DFT results

r²SCAN+rVV10 predicts that HfOs2Zr (Fm-3m) has a bulk modulus of 233 GPa. In the lab, CuInSe2 (I-42d) shows a cohesive energy of 3.239 eV per atom (mass spectrometry). In the lab, CuInSe2 (chalcopyrite, I-42d) shows a density of 5.77 g/cm³. DFT-r2SCAN predicts that chalcopyrite CuInSe2 (I-42d) (non-spin-polarized) has a density of 5.68 g/cm³, a cohesive energy of 3.40 eV/atom and a states at Fermi level of 0.002 per eV per atom. r²SCAN+rVV10 gives NiSb15Si16Te48 (R3) a formation energy of -0.13 eV/atom. DFT-r2SCAN predicts that a (001)-oriented La3Pd3Zn8 surface (Immm) (remark: on (001), S next to La, H to La and Zn) has an energy of H2S's fragments side by side in r2SCAN of -2.18 eV. DFT-r2SCAN gives Fe2Ga3Mn4 (P-3m1) a volume of 13.6 Å³/atom. DFT-r2SCAN predicts that Fe8MnZr3 (R3m) has a formation energy of -0.17 eV/atom. DFT-HSE06 gives PbGeTeO6 (P312) a calculated band gap of 3.46 eV. As measured, SbSiTe3 (R-3) has a band gap of 0.6 eV (powder, optical absorption edge). optB86b-vdW predicts that SbSiTe3 (R-3) has a calculated band gap of 0.37 eV. DFT-r2SCAN gives AlSiTm (Cmcm) a formation energy of -0.66 eV/atom. r²SCAN+U gives Ba8Mn8O21 (Pm) a formation energy of -2.56 eV/atom. DFT-r2SCAN gives CoPdSi (Pnma) a volume of 12.4 Å³/atom. HSE06, as a correction to r²SCAN+rVV10 predicts that a (11-20)-oriented AgO6TaW surface (R3) (remark: a learned potential puts a cut that couldn't be used 0.31 J/m² lower) has an ionisation energy by HSE06 of 8.61 eV and an electron affinity by HSE06 of 5.53 eV. DFT-r2SCAN gives a (201)-oriented BaO5PdTb2 surface (P4/mbm) a surface energy of 1.52 J/m2. DFT-r2SCAN predicts that AgAuCd2 (Fm-3m) has a density of 11.76 g/cm³, an energy above competing phases of 2 meV/atom, a cohesive energy of 2.26 eV/atom and a states at Fermi level of 0.25 per eV per atom. DFT-r2SCAN gives FeNi12Ti3 (P-6m2) a formation energy of -0.36 eV/atom. r²SCAN+rVV10 gives C4OsSc3 (Immm) a shear modulus of 131 GPa and a Young's modulus of 324 GPa. DFT-HSE06 gives Ga2GeN4Zn (P1) a volume of 11.4 Å³/atom. When Be2F8K2Pb (R-3m) is measured, the volume is 13.55 Å³/atom (diffraction). r²SCAN+rVV10 gives Be2F8K2Pb (R-3m) a volume of 13.0 Å³/atom. DFT-r2SCAN predicts that the (110) surface of Nd2Ru2O7 (Fd-3m) (remark: on (110), C next to Ru, H to O) has an energy of CH4's fragments side by side in r2SCAN of -0.86 eV. DFT-PBEsol predicts that a (310)-oriented Ta4W surface (I4/m) has a surface energy of 2.82 J/m2. DFT-r2SCAN predicts that a (001)-oriented Ni2O9V4 surface (P-1) has a surface energy of 1.00 J/m2. DFT-HSE06 gives Ba5GeTa36O96 (C2) a calculated band gap of 3.26 eV. DFT-HSE06 predicts that BaHfO6SnSr (F-43m) has a calculated band gap of 5.81 eV. DFT-r2SCAN gives P3SbSi2Zn2 (C2) a bulk modulus of 81 GPa.